Computed values

When a Ca-for-Ba substitution in hexagonal BaAlSi (P-6m2, no. 187) (on 1 of 8 sublattice sites) is calculated with optB88-vdW (remark: doubtful: it includes the strain energy of another functional's geometry), the substitution energy is 0.40 eV.
We ran PBE on a tetragonal Ni3Fe(100) slab (I4/mmm, no. 139) (7.1-Å-thick slab) and found that its work function is 4.68 eV.
Experimentally, bulk LuN (Fm-3m) has a smallest direct gap of 1.55 eV (optical absorption edge). When the (001) surface of LuN (Fm-3m) (11.9 Å film) is calculated with HSE06+D3(BJ), the calculated smallest direct gap is 1.139 eV.
We ran PBE on an orthorhombic ordered W0.75Mo0.25(010) slab (Cmmm, no. 65) (6.7-Å-thick slab) and found that its mean distance to the nearest neighbour is 2.688 Å, its distance between the film's outermost nuclei is 4.351 Å and its shortest distance between two atoms is 2.683 Å.
We ran CHGNet 0.3.0 (machine-learned potential) on tetragonal SrCaScVO6 (I-4, no. 82) and found that its highest zone-centre vibration of the computed cell is 754.8 cm⁻¹.
When P substituting for Se (7-fold site) in Na6ZnSe4 (P63mc) (1 in 16) is calculated with PBEsol, the net spin moment of the cell is 1 μB and the largest spin moment on one atom is 0.234 μB.
When Y2AlGaO6 (R-3) is calculated with PBEsol, the mean electronic relative permittivity is 4.419, the long-wavelength refractive index (mean over directions) is 2.102 and the birefringence (extraordinary less ordinary index) is -0.069.
We ran PBEsol on a hexagonal FeRu3(0001) slab (P63/mmc, no. 194) (8.3-Å-thick slab) (remark: doubtful) and found that its mean distance to the nearest neighbour is 2.481 Å, its distance between the film's outermost nuclei is 6.124 Å and its shortest distance between two atoms is 2.460 Å.